1. cubic Mn4WHf in F-43m, No. 216: r2SCAN-L mean atomic volume 13.0 A^3/atom
2. C6H18AlCl3N2 in Pnma, +2% uniaxial strain along [100]: HSE06+D3 largest Al–ligand distance in the first coordination shell 2.185 Å, average transverse strain -0.648 %
3. trigonal Sn6GeSi5 in P3m1, No. 156, -0.75% equibiaxial strain in (11-20): r2SCAN meta-GGA strain energy per atom 1.166 meV atom⁻¹, half-trace of the in-plane stress tensor (compression negative) -0.881 GPa
4. MnRu2Li in R-3m, at 6 GPa: TASK magnetic moment per atom 0.00 μB per atom
5. tetragonal CuCr5 in P4/mmm, No. 123: r2SCAN+rVV10 electronic density of states near the Fermi level (within about 0.2 eV) 0.920 states/eV per atom
6. monoclinic Pb5S2SeTe2 in C2/m, No. 12: PET-OMat-S (machine-learned potential) (remark: without LO-TO splitting) top zone-centre optical mode 170 1/cm
7. tetragonal Bi3PtRh4La2 in P-4m2, No. 115: HSE06 hybrid DFT calculated bandgap 0.00 eV
8. tetragonal Nb5Mn2 in I4/mmm, No. 139: SevenNet-0 (machine-learned potential) C44 26.59 GPa, Poisson's ratio ν_H in the Hill approximation 0.436, longitudinal sound velocity v_l (polycrystalline) 5.093 km/s, shear sound speed (polycrystalline) 1.719 km/s, θ_D^el 229.6 K
9. tetragonal ZrAl2CaO6 in P4/mmm, No. 123, at the lattice parameters of SrAl2ZrO6: DFT (PBEsol) calculated bandgap 1.72 eV
10. tetragonal Al4GaN5 in I-4, No. 82, +3% uniaxial deformation along [110], cell otherwise fixed: DD-r2SCANH calculated bandgap 5.19 eV
11. monoclinic HfBaAsPO8 in Cm, No. 8, +1.6% equibiaxial strain in (100): DFT (PBEsol) (remark: doubtful) hole effective mass (harmonic mean over directions) 3.751 m0
12. monoclinic VMgS2 in C2/m, No. 12: HSE06 hybrid DFT magnetic moment per atom 0.00 μB per atom
13. orthorhombic HfS2 in Pca2_1, No. 29: OFR2 calculated bandgap 1.25 eV [observed: HfS2 (P-3m1): band gap = 2.02 eV (300 K, transmittance and thermoreflectance)]
14. monoclinic Al2Cu4AgNi5 in Cm, No. 8: HSE06 hybrid DFT formation energy -0.16 eV atom⁻¹
15. orthorhombic Al2CdO4 in Imma, No. 74, +4.5% equibiaxial strain in (001): MACE-MPA-0 (machine-learned potential) mean atomic volume 11.4 A^3/atom
16. hexagonal AlNaO2 in P6_3/mmc, No. 194: WC (remark: doubtful) hole effective mass (harmonic mean over directions) 1.052 m0
17. tetragonal Al5Ir in P4/mmm, No. 123: DFT (PBEsol) electronic density of states near the Fermi level (within about 0.2 eV) 0.333 states/eV per atom
18. tetragonal ZnCd2MgTe4 in P-42m, No. 111: GAM (remark: doubtful) mean electronic dielectric constant ε_∞ 7.971, directionally averaged long-wavelength refractive index 2.823
19. TiPt2Al in P4/mmm, on the lattice of TiCu2Al: DFT-LDA electronic density of states near the Fermi level (within about 0.2 eV) 0.762 states/eV per atom, average band velocity magnitude at E_F 3.813 10⁵ m/s
20. monoclinic Sr2TeSeV4O16 in C2/m, No. 12: SevenNet-0 (machine-learned potential) mean atomic volume 16.0 A^3/atom
21. rhombohedral Bi2PdSrO6 in R3, No. 146: r2SCAN meta-GGA (remark: doubtful: the cell is unstable against strain in DFT) C11 123.7 GPa, C12 153.2 GPa, C13 74.23 GPa, C33 106.3 GPa, C44 29.45 GPa
22. hexagonal PtSSe in P6_3mc, No. 186: rev-vdW-DF2 bulk modulus B_0 48 GPa
23. hexagonal SnPd3 in P6_3/mmc, No. 194: SCAN+rVV10 calculated bandgap 0.00 eV
24. tetragonal MnCuSrGe2 in I-4m2, No. 119: HSE06 hybrid DFT bulk modulus B_0 66 GPa